Calculated properties

Within PET-OMAD-S (machine-learned potential), Mg3Cu2Pb intermetallic (P4/mmm) is found to have an elastic constant C44 of 19.49 GPa, a Poisson's ratio (Hill average) of 0.318, a longitudinal speed of sound in a polycrystal of 3.765 km/s, a transverse speed of sound in a polycrystal of 1.945 km/s and an elastic Debye temperature of 245.2 K. Within r²SCAN, CsIBr6 (R-3m) (on the lattice of CsICl6) is found to have a mean distance to the nearest neighbour of 2.783 Å and a mean distance from the Br site to its first shell of neighbours of 2.664 Å. Al5GaN5P (R3) was studied in PET-OMAD-S (machine-learned potential), where its volume equals 12.0 Å³/atom. Within PET-MAD-S 1.6 (machine-learned potential), CaLu2NSb (P4/mmm) is found to have a shear modulus (Hill average) of 44.32 GPa, a Young's modulus (Hill average) of 112.3 GPa, an elastic constant C11 of 156.2 GPa, an elastic constant C12 of 67.47 GPa, an elastic constant C13 of 43.04 GPa and an elastic constant C33 of 116.5 GPa. Within r2SCAN+SOC, Pd2Au2Al intermetallic (I4/mmm) is found to have a density of states within about 0.2 eV of the Fermi level of 0.289 states/eV per atom. Within HSE06+D3(BJ), AgGeSeS2 (C2/m) (+3% biaxial strain in the (001) plane) is found to have a density of states within about 0.2 eV of the Fermi level of 0.412 states/eV per atom, an energy relative to the unstrained cell of 7.166 meV/atom and a mean in-plane stress, positive in tension of 1.697 GPa. Within HSE, F6SSr (C2/m) is found to have a calculated band gap of 5.35 eV. KYS2 (potassium yttrium sulfide) (P-3m1) was studied in HISS, where its calculated band gap equals 3.91 eV. In the lab, KYS2 (R-3m) shows a band gap of 4.01 eV (doped, band edge in photoluminescence excitation). AuAlS2 (gold aluminum sulfide) (P3m1) was studied in GGA-PBEsol (remark: without LO-TO splitting), where its highest zone-center phonon frequency equals 455 cm-1. LaRuZnB2 (I-4m2) was studied in mBEEF, where its formation energy equals -0.11 eV/atom. Within r2SCAN+rVV10, NbSn3S8 (niobium tin sulfide) (P-3m1) is found to have a formation energy of -0.70 eV/atom. Within MS2, L12 Ir3Ti (-2% biaxial strain in the (111) plane) is found to have a volume of 13.6 Å³/atom. Experimentally, unstrained Ir3Ti (Pm-3m) has a volume of 14.21 Å³/atom (diffraction). Ti3Sb (titanium antimonide) (Pm-3m) was studied in LDA, where its density of states within about 0.2 eV of the Fermi level equals 1.493 states/eV per atom and its mean Fermi velocity equals 2.278 10⁵ m/s. PtNi4 (I4/m) was studied in SevenNet-0 (machine-learned potential), where its volume equals 11.8 Å³/atom. C4SiTiW2 (P3m1) (+1% biaxial strain in the (0001) plane) was studied in GGA-PBEsol, where its volume equals 12.2 Å³/atom. K3P (potassium phosphide) (P63/mmc) was studied in HSE, where its calculated smallest direct gap equals 0.891 eV.